Simulation summary

crystal, symmetry, case, theory, result, expt.
orthorhombic ScNbO4 (scandium niobate), "Pnc2, no. 30", "Ge_Nb, 1 out of 8", LDA, computed widest band gap in the vicinity of the Fermi level 3.207 eV; computed highest occupied to lowest unoccupied eigenvalue gap 0.000 eV, "ScNbO4 (P2/c): optical gap 4.8 eV (from a fit with excitons, not a Tauc plot, at room temperature, by diffuse reflectance, on a powder)"
CsCl-type RuTi, -, "Fe_Ti, 1 out of 16", r2SCAN+rVV10, D(E) averaged from about 0.4 eV below to about 0.4 eV above EF 0.264 states/eV per atom; spin polarisation of the electronic states near the Fermi level 3.70 %; total spin magnetic moment of the cell 4.533 Bohr magnetons; largest local spin magnetic moment μ_spin 3.512 Bohr magnetons, -
CdO, P63/mmc, -, HSE, atomic volume 15.3 Å³/atom, CdO (Fm-3m): volume 12.94 Å³/atom (diffraction)
monoclinic ordered GaP0.6As0.4, "Cm, no. 8", "Se_As (site 2 of 2), 1 out of 6", vdW-DF-C09, computed widest band gap in the vicinity of the Fermi level 1.216 eV; computed highest occupied to lowest unoccupied eigenvalue gap 0.000 eV, "undoped GaP0.6As0.4 (alloy, F-43m): band gap 2.1 eV (300 K)"
trigonal In6N3PAs2, "P31m, no. 157", -, SevenNet-l3i5 (machine-learned potential), formation energy from the elements 0.10 eV/atom, -
tetragonal Mg2Pd8Zn intermetallic, "P4/mmm, no. 123", -, HSE, formation energy from the elements -0.51 eV/atom, -
cubic ordered Cd0.25Hg0.75Se, "P-43m, no. 215", -, r²SCAN, formation energy from the elements -0.36 eV/atom, -
monoclinic hafnium ruthenium silicide Hf2RuSi2, "C2/m, no. 12", "(010)-oriented surface, film 4.0 angstroms in thickness", HISS, D(E) averaged from about 0.2 eV below to about 0.2 eV above EF 0.485 states/eV per atom, -